First-principles data

Task: estimate the PBE result for orthorhombic CoSBr in Pmmn, #59 (in the RhSBr lattice).
Answer: calculated band gap 0.00 eV

Task: estimate the PBE0@PBE result for monoclinic ordered Sn0.5Si0.5O2 in C2, #5 (at 4.5 GPa).
Answer: calculated band gap 5.29 eV

Task: estimate the B3LYP result for Hg4S3Se in P3m1.
Answer: calculated band gap 0.44 eV

As measured, GeBi4Te7 (P-3m1) has a band gap of 0.21 eV (powder, temperature dependence of resistivity in the intrinsic region).
Task: estimate the HSE06@PBE result for GeBi4Te7 in P-3m1.
Answer: calculated band gap 0.66 eV

Q: What does HSE06@PBE give for rhombohedral PbSnSSe in R3m, #160 (remark: doubtful: the step to a band edge, which was taken from another method's bands, may not hold here)?
A: The calculated band gap is 0.00 eV.

Task: estimate the revTPSS result for hexagonal CaGa2 in P6_3/mmc, #194 (under biaxial strain of -1% in the (0001) plane).
Answer: calculated band gap 0.00 eV

Task: estimate the PBEsol0 result for WMoSe2Te2 in P-6m2 (+2.4% biaxial strain in the (0001) plane).
Answer: calculated band gap 1.52 eV

Q: What does GW (G0W0 from PBE) give for tetragonal ordered Sc0.5In0.5N in P4/mmm, #123 (under uniaxial strain of +2% in the [001] direction)?
A: The calculated band gap is 1.07 eV.

Task: estimate the LDA result for ScBi2AlO6 in R3.
Answer: calculated band gap 2.89 eV

Experimentally, SiC (P63mc) has a band gap of 3.0 eV (6H, 300 K).
Q: What does GW (G0W0 from PBE) give for 6H-SiC in P63mc (started as P63mc (form 1))?
A: The calculated band gap is 2.87 eV.

Task: estimate the PBE result for tetragonal La2CuTiO6 in P4/mmm, #123 (at 6 GPa).
Answer: calculated band gap 0.00 eV

Task: estimate the revTPSS result for tetragonal Ca2AlTaO6 in P4/mmm, #123 (in the Pb2AlTaO6 lattice).
Answer: calculated band gap 1.68 eV

Experimentally, LaLuO3 (perovskite, Pnma) has an optical gap of 5.6 eV.
Q: What does GW (G0W0 from PBE) give for LaLuO3 in P3m1 (remark: doubtful)?
A: The calculated band gap is 4.58 eV.

Task: estimate the WC result for rhombohedral InBe4Au3 in R3, #146.
Answer: calculated band gap 0.00 eV

Task: estimate the PBE result for rhombohedral Ni3Cu3Sn2 in R3m, #160 (at 20 GPa).
Answer: calculated band gap 0.00 eV

When unstrained CdTe (F-43m) is measured, the band gap is 1.56 eV (0 K).
Task: estimate the HSE06@PBE result for cadmium(II) telluride (CdTe) (under uniaxial strain of -4.5% in the [111] direction).
Answer: calculated band gap 1.10 eV

Q: What does PBE give for monoclinic HfSi2O6 in C2, #5?
A: The calculated band gap is 5.09 eV.

Task: estimate the r2SCAN result for Zn5SeTe4 in Imm2 (+0.75% biaxial strain in the (001) plane).
Answer: calculated band gap 1.58 eV

Task: estimate the HSE06@PBE result for rhombohedral Ga2CS in R3m, #160 (under uniaxial strain of +1% in the [0001] direction).
Answer: calculated band gap 1.78 eV

Task: estimate the LDA result for monoclinic SiTe3S in Cm, #8.
Answer: calculated band gap 0.00 eV

Task: estimate the LAK result for rhombohedral InBP2 in R3m, #160.
Answer: calculated band gap 0.38 eV

Task: estimate the PBEsol result for Be4CdS5 in I-4m2.
Answer: calculated band gap 2.65 eV

Task: estimate the PBE0@PBE result for GeSiO4 in P63 (at 12 GPa).
Answer: calculated band gap 7.25 eV

Task: estimate the PBEsol result for hexagonal ordered TiTa1.5Nb0.5N3 in P-6m2, #187 (in the Hf2Ta3NbN6 lattice).
Answer: calculated band gap 0.00 eV

When In0.5Al0.5N (alloy, wurtzite, P63mc) is measured, the optical gap is 2.56 eV (film, sputtered on sapphire, degenerate n-type 10^20-10^21 cm-3, Burstein-Moss shifted).
Q: What does HSE03 give for trigonal ordered In0.5Al0.5N in P3m1, #156?
A: The calculated band gap is 1.51 eV.

As measured, AlP (F-43m) has a band gap of 2.42 eV (cubic).
Task: estimate the GW (G0W0 from PBE) result for zinc-blende AlP in F-43m.
Answer: calculated band gap 2.34 eV

Task: estimate the r2SCAN result for trigonal Zn3S2Se in P3m1, #156 ((0001) biaxial strain, ε∥ = +4.5%, ε⊥ = 0).
Answer: calculated band gap 1.76 eV

In experiments on unstrained ZrTiO4 (alloy, Pbcn), the band gap is 3.65 eV (diffuse reflectance at room temperature).
Q: What does WC give for ZrTiO4 in I-4m2 (+4.5% biaxial strain in the (001) plane)?
A: The calculated band gap is 1.94 eV.

As measured, Al0.25Ga0.75As (alloy, F-43m) has a band gap of 1.81 eV (film, 300 K, direct, reflectivity).
Task: estimate the r2SCAN result for luzonite Al0.25Ga0.75As.
Answer: calculated band gap 1.30 eV

Task: estimate the vdW-DF-C09 result for monoclinic CoNi2Ag3 in Cm, #8.
Answer: calculated band gap 0.00 eV

Task: estimate the HSE06@PBE result for ZnWO4 in P2/c (+1% biaxial strain in the (001) plane).
Answer: calculated band gap 4.65 eV

Q: What does rSCAN give for WReSTe3 in P3m1?
A: The calculated band gap is 0.00 eV.